Formula & Space group & System & Functional & Remark & Result & experiment \\
\hline
SrTiCl6 & R-3m, No. 166 & - & GGA-PBEsol & - & stiffness matrix element C11 2.74 GPa; stiffness matrix element C12 1.02 GPa; stiffness matrix element C13 4.06 GPa; stiffness matrix element C33 62.11 GPa; stiffness matrix element C44 2.94 GPa & - \\
Cu4Hg2SiGeS8 & Pm, No. 6 & - & HSE & doubtful: it includes the strain energy of another functional's geometry & E_mix (ref. Cu2HgSiS4 and Cu2HgGeS4, both Pmn21) 0.411 meV atom⁻¹ & - \\
CsTl2I3 & P-3m1, No. 164 & - & RPA@r2SCAN & - & formation energy from the elements -1.2 eV per atom & - \\
LaNbO4 & P4/nbm, No. 125 & - & TPSS & - & computed Eg 3.9 eV & LaNbO4 (C2/c): optical gap 4.35 eV (from a fit that allows for excitons, at an unstated temperature, by diffuse reflectance, on a powder) \\
cubic ZrO2 & Fm-3m & - & GLLB-SC & - & computed minimum direct energy gap 6.465 eV & ZrO2 (monoclinic, P21/c): smallest direct gap 5.3 eV (electron energy loss spectroscopy) \\
RuRhInSn & F-43m, No. 216 & - & HISS & - & mean density of states in a window of roughly ±0.2 eV centred on EF 0.324 states/eV per atom; avg. Fermi velocity vF 4.537 10⁵ m/s; Hill-averaged shear modulus GH 68.34 GPa; polycrystalline Young's modulus (Hill) 183.8 GPa; stiffness matrix element C11 287.2 GPa; stiffness matrix element C12 151.6 GPa & - \\
YCoAl2 & Cmcm, No. 63 & at the lattice parameters of YPdAl2 & vdW-DF-cx & - & mean density of states in a window of roughly ±0.2 eV centred on EF 0.828 states/eV per atom & - \\
NbS & I41md, No. 109 & - & HSE & without LO-TO splitting & ω_max(Γ) 389 1/cm & - \\
B19 MoPt & - & +2.4% [010]/[001] shear strain & PET-OMAD-S (machine-learned potential) & without LO-TO splitting & ω_max(Γ) 222 1/cm & - \\
TaAgCo4 & F-43m, No. 216 & at the lattice parameters of TaRhCo4 & optB86b-vdW & - & mean density of states in a window of roughly ±0.2 eV centred on EF 1.392 states/eV per atom; spin polarization around the Fermi energy -54.64 %; highest spin moment of any atom 0.773 μ_B & - \\
Pb4SSe2Te & C2/m, No. 12 & - & TASK & doubtful & conduction-band effective mass 0.19 m₀ & - \\
SnGeSi4 & Imm2, No. 44 & pressure: 0.5 GPa & HSE & - & computed Eg 0.9 eV & - \\